Within PET-OMat-S (machine-learned potential), HfTiO4 (hafnium titanate) in Pc, No. 7 ((001) in-plane biaxial strain of -2.4%, no out-of-plane cell relaxation) (remark: without LO-TO splitting) is found to have a top zone-centre optical mode of 801 cm⁻¹.

Within DFT (PBEsol), GeSiO4 in I-4, No. 82 (under uniaxial strain of -1% in the [001] direction) is found to have a mean ε_trans of 0.413 %.

Within GFN1-xTB (tight binding), rock-salt TiC in Fm-3m (at 5 GPa) is found to have a mean atomic volume of 10 Å³ per atom. As measured, TiC (Fm-3m) at ambient pressure has a volume of 10.13 Å³/atom (diffraction).

Within r²SCAN+D3(BJ)-ATM, Li3LaBi2 in P-3m1, No. 164 ((0001) biaxial strain, ε = +1%) (remark: without LO-TO splitting) is found to have a top zone-centre optical mode of 346 cm⁻¹.

Within DFT (PBEsol), Nb3VSe6 in P6322, No. 182 (under uniaxial strain of +1.5% in the [1-100] direction) is found to have a mean ε_trans of -0.351 %.

A sheet of SnSSe (in-plane uniaxial ε = +2.25%, ⊥ shortest lattice translation) was studied in DFT (PBE), where its in-plane lateral strain equals -0.497 %.

Within DFT (PBEsol), ZrO2 in Pca21 is found to have a min. optical phonon freq. at Γ (imag. as negative) of 124.6 cm⁻¹, an average high-frequency dielectric constant of 5.524 and a directionally averaged long-wavelength refractive index of 2.350. Experimentally, ZrO2 (phase not stated) has an electronic permittivity of 4.8 (from refractive index squared) and a refractive index of 2.19.

Within GFN1-xTB (tight binding), Ga3Al4As7 in R3m, No. 160 (ordering with R3m symmetry, 14% of pairs unlike) is found to have a total energy with respect to the R3m configuration with 29% unlike-atom pairs of 7.282 meV/atom.

Within DFT (LDA), CoRuAl in F-43m, No. 216 is found to have a mean atomic volume of 15 Å³ per atom.

A sheet of InSe (indium(II) selenide) (ε_biax = -1% in plane) was studied in PET-OMat-S (machine-learned potential), where its ΔE vs. the undeformed cell equals 1.433 meV/atom and its mean in-plane stress (σ_xx + σ_yy)/2 (negative in compression) equals -0.643 N/m.

KLaTi2O6 in I-42m, No. 121 ((001) in-plane biaxial strain of +3%, no out-of-plane cell relaxation) was studied in DFT (PBEsol), where its avg. NN distance r_NN equals 2.111 Å, its minimum first-shell distance around La equals 2.535 Å and its longest La–X distance (X = first-shell neighbor) equals 3.055 Å.

Within DFT (PBE), ilmenite-type LN is found to have a total energy with respect to the R-3c structure of -11.01 meV/atom.

Li2NbBiO6 in R3, No. 146 (ordering with R3 symmetry, 46% of pairs unlike) was studied in DFT (PBE), where its calculated energy gap equals 1.6 eV.

GeSi2N4 in Imma, No. 74 (under uniaxial strain of -1.2% in the [100] direction) was studied in PBE0@PBE, where its calculated energy gap equals 3.9 eV.

ε-iron monosilicide (under uniaxial strain of +2.4% in the [001] direction) was studied in DFT (PBEsol), where its mean atomic volume equals 11 Å³ per atom.

Within DFT (r2SCAN), SnGe2Si2 in R3m, No. 160 (P = 4 GPa) is found to have a calculated minimum direct energy gap of 0.324 eV.

Within DFT (LDA), TiWS3Se in P3m1 (+0.75% biaxial strain in the (0001) plane) (remark: doubtful) is found to have a DOS near E_F (about ±0.2 eV) of 0.285 states/eV per atom.

rutile SnO2 in P42/mnm (-1.5% uniaxial strain along [001]) was studied in GLLB-SC, where its calculated minimum direct energy gap equals 2.722 eV. As measured, SnO2 (P42/mnm) has a band gap of 3.5 eV (n-type electrode).

SnSiO3 in Pm-3m, No. 221 was studied in DFT (PBE), where its min. optical phonon freq. at Γ (imag. as negative) equals -78.96 cm⁻¹, its average high-frequency dielectric constant equals 6.850, its directionally averaged long-wavelength refractive index equals 2.617 and its Δn (n_e − n_o) equals 0.000.

Sb4Se3Te3 in C2/m, No. 12 was studied in r²SCAN+rVV10 (remark: doubtful: it includes the strain energy of another functional's geometry), where its heat of formation equals -0.2 eV atom⁻¹.

Within PBE+U, Ca2Ni9O13 in C2/m, No. 12 is found to have a maximum site-projected spin moment of 1.740 μB.

W4Se7Te in P3m1 (-4.5% biaxial strain in the (0001) plane) was studied in PET-MAD-S 1.6+D3(BJ) (machine-learned potential), where its mean atomic volume equals 20 Å³ per atom.

YSc3InN5 in Cm, No. 8 ((010) biaxial strain, ε = -1.5%) was studied in DFT (PBE), where its calculated minimum direct energy gap equals 1.261 eV.

Within SevenNet-l3i5 (machine-learned potential), RhPtCu6 in P-6m2, No. 187 ((10-10) biaxial strain, ε = -1%) is found to have a ΔE vs. the undeformed cell of 1.595 meV/atom and an average in-plane stress (tensile positive) of -2.018 GPa.

Within MS2, wurtzite aluminium antimonide ((0001) biaxial strain, ε = +2.25%) is found to have an effective mass of electrons of 0.16 m_0. As measured, unstrained AlSb (F-43m) has an electron mass of 0.3 m_e (mean value).

Within GFN1-xTB (tight binding), SiC (carborundum) in Imm2, No. 44 is found to have a VRH shear modulus G of 66.76 GPa, an E_VRH of 178.6 GPa, a ν (Hill average) of 0.337, a polycrystalline longitudinal sound velocity of 9.697 km/s, a v_t (polycrystal) of 4.803 km/s and a θ_D from elastic constants of 711.0 K. In experiments on SiC (6H, P63mc), the Young's modulus is 450 GPa (approximate value). In experiments on SiC (phase not stated), the shear modulus is 190 GPa (ceramic), the Poisson's ratio is 0.17 (single crystal), the longitudinal speed of sound is 13.06 km/s (approximate), the transverse speed of sound is 7.49 km/s and the Debye temperature is 1200 K (298 K).

CaFCl in P4/nmm, No. 129 ((001) biaxial strain, ε = +1.5%) was studied in DFT (LDA), where its unit-cell edge length a equals 3.837 Å, its cell parameter along the c axis equals 6.514 Å, its density ρ equals 3.274 g/cm³, its avg. NN distance r_NN equals 2.506 Å, its minimum first-shell distance around F equals 2.306 Å and its longest F–X distance (X = first-shell neighbor) equals 2.306 Å. In experiments on unstrained CaFCl (rorisite, P4/nmm), a = 3.89, c = 6.81 Å.

In3AlO6 in R3, No. 146 ((10-10) in-plane biaxial strain of +2.4%, no out-of-plane cell relaxation) was studied in DFT (PBE), where its effective mass of electrons equals 0.17 m_0.

PrAlSn in I41md, No. 109 ((001) biaxial strain, ε = -1.5%) was studied in DFT (PBE), where its mean atomic volume equals 26 Å³ per atom.

Within DFT (r2SCAN), FeCoPt2 in Fm-3m, No. 225 (remark: not the ground state) is found to have a magnetization M of 1.5 μB per atom.

CuZn5O6 in P3m1, No. 156 was studied in DFT (PBEsol) (remark: doubtful), where its DOS near E_F (about ±0.4 eV) equals 0.243 states/eV per atom, its spin polarization near the Fermi level equals -18.83 % and its maximum site-projected spin moment equals 0.183 μB.

CdHgTe2 in P3m1 (at 2 GPa) was studied in DFT (PBEsol), where its min. optical phonon freq. at Γ (imag. as negative) equals 17.86 cm⁻¹.